Computed values

r²SCAN gives moganite (SiO2) [C2/c] a wavenumber shift per unit pressure of the highest-lying mode of -1.5 cm-1/GPa, a mode Grüneisen parameter γ(ω_max) of -0.03, a γ_min for phonon modes with ω ≥ 50 cm-1 of -0.37 and a bulk modulus of 25 GPa. As measured, SiO2 (amorphous) has a bulk modulus of 38 GPa (293 K).

r²SCAN gives MgBeSe2 [I-42d, no. 122] a wavenumber shift per unit pressure of the highest-lying mode of 10.2 cm-1/GPa, a mode Grüneisen parameter γ(ω_max) of 1.28, a γ_min for phonon modes with ω ≥ 50 cm-1 of -0.8 and a bulk modulus of 62 GPa.

r²SCAN predicts that Heusler Co2MnGe has a wavenumber shift per unit pressure of the highest-lying mode of 2.5 cm-1/GPa, a mode Grüneisen parameter γ(ω_max) of 1.83, a γ_min for phonon modes with ω ≥ 50 cm-1 of 1.83 and a bulk modulus of 211 GPa.

r²SCAN predicts that scheelite-type yttrium vanadate [I4_1/a, no. 88] has a wavenumber shift per unit pressure of the highest-lying mode of 3.6 cm-1/GPa, a mode Grüneisen parameter γ(ω_max) of 0.65, a γ_min for phonon modes with ω ≥ 50 cm-1 of -0.25 and a bulk modulus of 155 GPa. In experiments on it, the bulk modulus is 138 GPa (powder, high-pressure XRD).

r²SCAN gives Zr2Pt2GaBi [I-42d] a wavenumber shift per unit pressure of the highest-lying mode of 2.6 cm-1/GPa, a mode Grüneisen parameter γ(ω_max) of 1.55, a γ_min for phonon modes with ω ≥ 50 cm-1 of 1.3 and a bulk modulus of 136 GPa.

r²SCAN predicts that Cd4ZnS5 [R3m] has a wavenumber shift per unit pressure of the highest-lying mode of 6.5 cm-1/GPa, a mode Grüneisen parameter γ(ω_max) of 1.24, a γ_min for phonon modes with ω ≥ 50 cm-1 of -1.2 and a bulk modulus of 63 GPa.

r²SCAN gives Tl2AlF5 [Cmcm, no. 63] a wavenumber shift per unit pressure of the highest-lying mode of 6.4 cm-1/GPa, a mode Grüneisen parameter γ(ω_max) of 0.31 and a bulk modulus of 29 GPa.

r²SCAN predicts that Y3Pt2Ga9 [Immm, no. 71] has a wavenumber shift per unit pressure of the highest-lying mode of 4.3 cm-1/GPa, a mode Grüneisen parameter γ(ω_max) of 1.71, a γ_min for phonon modes with ω ≥ 50 cm-1 of 0.6 and a bulk modulus of 97 GPa.

r²SCAN gives indium(II) sulfide [Pnnm, no. 58] a wavenumber shift per unit pressure of the highest-lying mode of 0.0 cm-1/GPa, a mode Grüneisen parameter γ(ω_max) of 0.00, a γ_min for phonon modes with ω ≥ 50 cm-1 of -0.8 and a bulk modulus of 20 GPa.

r²SCAN predicts that WRu3 [P6_3/mmc, no. 194] has a wavenumber shift per unit pressure of the highest-lying mode of 1.9 cm-1/GPa, a mode Grüneisen parameter γ(ω_max) of 2.48, a γ_min for phonon modes with ω ≥ 50 cm-1 of 1.9 and a bulk modulus of 333 GPa.

r²SCAN gives CsCl-type LiAg [Pm-3m] a wavenumber shift per unit pressure of the highest-lying mode of 10.5 cm-1/GPa, a mode Grüneisen parameter γ(ω_max) of 1.49, a γ_min for phonon modes with ω ≥ 50 cm-1 of 1.49 and a bulk modulus of 46 GPa.

r²SCAN gives ScFeC2 [P4/nmm, no. 129] a wavenumber shift per unit pressure of the highest-lying mode of 3.9 cm-1/GPa, a mode Grüneisen parameter γ(ω_max) of 0.54, a γ_min for phonon modes with ω ≥ 50 cm-1 of 0.51 and a bulk modulus of 177 GPa.

r2SCAN+rVV10 predicts that Zn5Te4S [Imm2] has a wavenumber shift per unit pressure of the highest-lying mode of 7.4 cm-1/GPa, a mode Grüneisen parameter γ(ω_max) of 1.37, a γ_min for phonon modes with ω ≥ 50 cm-1 of -1.6 and a bulk modulus of 56 GPa.

r²SCAN gives Y3Ag2Al7 [R-3m, no. 166] a wavenumber shift per unit pressure of the highest-lying mode of 7.8 cm-1/GPa, a mode Grüneisen parameter γ(ω_max) of 1.74, a γ_min for phonon modes with ω ≥ 50 cm-1 of 1.02 and a bulk modulus of 92 GPa.

r2SCAN+U gives SrV4O9 [P4/n] a wavenumber shift per unit pressure of the highest-lying mode of -2.1 cm-1/GPa, a mode Grüneisen parameter γ(ω_max) of -0.07, a γ_min for phonon modes with ω ≥ 50 cm-1 of -0.1 and a bulk modulus of 36 GPa.

r2SCAN+U predicts that SrW2O6 [C2/m, no. 12] has a wavenumber shift per unit pressure of the highest-lying mode of 2.9 cm-1/GPa, a mode Grüneisen parameter γ(ω_max) of 0.32, a γ_min for phonon modes with ω ≥ 50 cm-1 of -0.26 and a bulk modulus of 86 GPa.